LaCuOS (space group P4/nmm, tetragonal) by revPBE+D3 -> mean atomic volume 16.2 Å³/atom [expt.: volume = 17.00 Å³/atom (diffraction)]
zinc-blende MnS by optB88-vdW -> mean atomic volume 20.4 Å³/atom [expt.: volume = 21.95 Å³/atom (diffraction)]
α-CdSO4 (space group Pmn21, orthorhombic) by BEEF-vdW -> mean atomic volume 13.3 Å³/atom [expt.: volume = 12.12 Å³/atom (diffraction)]
Sn4As3 (space group R-3m, rhombohedral) by r²SCAN+D4 -> mean atomic volume 25.0 Å³/atom [expt.: volume = 24.76 Å³/atom (diffraction)]
rock-salt TaC (space group Fm-3m, cubic) by BLYP -> mean atomic volume 11.6 Å³/atom [expt.: volume = 11.04 Å³/atom (diffraction)]
beryllonite (NaBePO4) by DFT-LDA -> mean atomic volume 10.3 Å³/atom [expt.: volume = 10.74 Å³/atom (diffraction)]
NaV2O5 (space group Pmmn, orthorhombic) by PBE+D3 -> mean atomic volume 12.1 Å³/atom [expt.: volume = 12.25 Å³/atom (295 K, diffraction)]
ThCr2Si2-type BaPd2As2 by revPBE+D3 -> mean atomic volume 20.3 Å³/atom
CaCl2-type CaBr2 by PET-OMat (a learned potential that was trained on PBE), at its own relaxed structure and not DFT's -> mean atomic volume 34.5 Å³/atom [expt.: volume = 32.74 Å³/atom (diffraction)]
zircon-type YAsO4 by DFT-LDA -> mean atomic volume 12.6 Å³/atom [expt.: volume = 12.40 Å³/atom (diffraction)]
Rb3Sb2Br9 (space group P-3m1, trigonal) by LAK -> mean atomic volume 37.1 Å³/atom [expt.: volume = 37.89 Å³/atom (diffraction)]
Ba3ThSe7 (space group Imm2, orthorhombic) by r²SCAN+D4 -> mean atomic volume 31.8 Å³/atom
SrMg3SiN4 (space group I41/a, tetragonal) by HSE06+D3 -> mean atomic volume 12.0 Å³/atom [expt.: volume = 12.40 Å³/atom (293 K, diffraction)]
WCl4 (space group C2/m, monoclinic) by AM05 -> mean atomic volume 49.7 Å³/atom
Pd3Si (space group Pnma) by r²SCAN+rVV10 -> mean atomic volume 14.3 Å³/atom
Pt2Al3 (space group P-3m1, trigonal) by vdW-DF2 -> mean atomic volume 17.4 Å³/atom
c-Zr3N4 by rVV10 -> mean atomic volume 11.5 Å³/atom [expt.: volume = 10.94 Å³/atom (diffraction)]
GdPt (space group Pnma, orthorhombic) by DFT-LDA -> mean atomic volume 21.2 Å³/atom [expt.: volume = 22.25 Å³/atom (diffraction)]
CsPbI2Br (space group Pnma, orthorhombic) by BEEF-vdW -> mean atomic volume 48.8 Å³/atom [expt.: CsPbI2Br (P21/m): volume = 48.16 Å³/atom (295 K, diffraction)]
Ti3O5(OH)2 (space group C2/m) by HSE06+D3 -> mean atomic volume 11.2 Å³/atom [expt.: volume = 11.31 Å³/atom (300 K, diffraction)]
ZnCr2Se4 (space group Fd-3m, cubic) by DFT-LDA -> mean atomic volume 19.3 Å³/atom
tetragonal zircon BiVO4 (space group I41/amd, tetragonal) by DFT-LDA -> mean atomic volume 13.8 Å³/atom [expt.: volume = 14.63 Å³/atom (diffraction)]
GaF3 (space group R-3c, rhombohedral) by BEEF-vdW -> mean atomic volume 12.5 Å³/atom [expt.: volume = 11.77 Å³/atom (293 K, diffraction)]
3C-SiC by r²SCAN0 -> mean atomic volume 10.2 Å³/atom [expt.: volume = 10.35 Å³/atom (diffraction)]